Simulation summary

- RbCsZnO2 [I4mm]: HSE06 hybrid DFT effective mass of electrons 0.51 mₑ
- tetragonal ordered ZnSe$_{0.5}$Te$_{0.5}$ [I$\bar{4}$2d, no. 122]: PET-OMat-S (machine-learned potential) V/N 26.5 Å^3/atom
- tetragonal Ta$_{8}$AlGaGe$_{2}$ [P422, no. 89], (001) biaxial strain, ε$_{∥}$ = +2.4%, ε$_{⊥}$ = 0: AM05 average DOS within approximately ±0.4 eV of the Fermi level 0.633 states/eV per atom
- monoclinic SrZrP$_{2}$O$_{8}$ [C2/m, no. 12]: r2SCAN meta-GGA effective mass of electrons 1.93 mₑ
- rhombohedral CsIrSe$_{2}$ [R3m, no. 160]: PET-OMat-S (machine-learned potential) bulk modulus B$_{0}$ 54 GPa
- orthorhombic InGaO$_{3}$ [Cmc2$_{1}$, no. 36], uniaxial strain ε = +1.5% along [100]: HSE06+D3(BJ) (remark: without LO-TO splitting) highest-frequency Γ mode without LO–TO splitting 734 cm^-1
- LaPdPb [P63mc]: DFT (PBEsol) (remark: without LO-TO splitting) highest-frequency Γ mode without LO–TO splitting 150 cm^-1
- rhombohedral Cu$_{5}$Ge [R32, no. 155]: r2SCAN meta-GGA ρλ figure of merit for c-axis transport 11.79 10⁻¹⁶ Ω m²
- tetragonal Mg$_{2}$ScAg [P4mm, no. 99], at the lattice parameters of Mg$_{2}$ScCu: HSE06 hybrid DFT average DOS within approximately ±0.2 eV of the Fermi level 0.391 states/eV per atom, average band velocity magnitude at E$_{F}$ 8.114 10⁵ m/s
- triclinic In$_{2}$SnSe$_{5}$ [P1, no. 1]: DFT (PBEsol) effective mass of electrons 0.14 mₑ
- rhombohedral Sr$_{3}$As$_{2}$O$_{8}$ [R$\bar{3}$m, no. 166]: r2SCAN+D3(BJ)-ATM V/N 13.8 Å^3/atom
- rhombohedral In$_{2}$GeO [R$\bar{3}$m, no. 166]: BEEF-vdW theoretical E$_{g}$ 0.00 eV
- rhombohedral ordered Mg$_{0.5}$Zn$_{0.5}$O [R$\bar{3}$m, no. 166], uniaxial strain ε = +1.6% along [0001]: revM06 theoretical smallest direct gap 6.243 eV [lab value: Mg0.5Zn0.5O (alloy, P63mc): band gap 4.5 eV (film)]
- β1-Cu3Al [Fm-3m]: BLYP (remark: without LO-TO splitting) highest-frequency Γ mode without LO–TO splitting 260 cm^-1
- trigonal Be$_{3}$Zn$_{3}$SeTe$_{5}$ [P3m1, no. 156]: r2SCAN meta-GGA effective mass of electrons 0.22 mₑ
- rhombohedral RuAg$_{4}$ [R$\bar{3}$m, no. 166], at the lattice parameters of RuPt$_{4}$: PBEsol+SOC (remark: doubtful) max. atomic spin moment m$_{s}$ 0.547 μ_B
- tetragonal SrRhSn [P4/nmm, no. 129]: DFT (PBEsol) bulk modulus B$_{0}$ 52 GPa
- monoclinic tin monoselenide [P2$_{1}$/m, no. 11]: r2SCAN+rVV10 unit-cell parameter a 4.431 angstrom, cell length b 4.160 angstrom, lattice constant c 6.151 angstrom, ρ 6.122 g/cm³, average nearest-neighbor distance ⟨d$_{NN}$⟩ 2.758 angstrom, mean bond length at the Se site for 3-fold coordination 2.791 angstrom [lab value: SnSe (orthorhombic, Pnma): density 6.179 g/cm³ (300 K)]
- layered perovskite Rb$_{2}$MgF$_{4}$: HSE06 hybrid DFT (remark: without LO-TO splitting) highest-frequency Γ mode without LO–TO splitting 417 cm^-1
- rhombohedral AlB$_{6}$N$_{4}$P$_{3}$ [R3m, no. 160], biaxial ε$_{∥}$ = +3%, (0001) plane: MACE-MPA-0 (machine-learned potential) strain energy per atom 21.99 meV/atom, average in-plane normal stress (+ tensile, − compressive) 12.50 GPa
- tetragonal TiVGe [I4/mmm, no. 139], uniaxial strain ε = -0.5% along [100]: r2SCAN meta-GGA (remark: without LO-TO splitting) highest-frequency Γ mode without LO–TO splitting 323 cm^-1
- orthorhombic ordered In$_{0.2}$Al$_{0.8}$P [Imm2, no. 44]: MACE-MPA-0 (machine-learned potential) V/N 21.8 Å^3/atom
- CaIr2SiSn [I4mm]: DFT (PBEsol) bulk modulus B$_{0}$ 124 GPa
- monoclinic lithium triniobate [Cm, no. 8], under an applied pressure of 2 GPa: r2SCAN meta-GGA lowest optical phonon frequency at Γ (imaginary shown as negative) 73.92 cm^-1, mean electronic dielectric constant ε$_{∞}$ 4.527, directionally averaged long-wavelength refractive index 2.128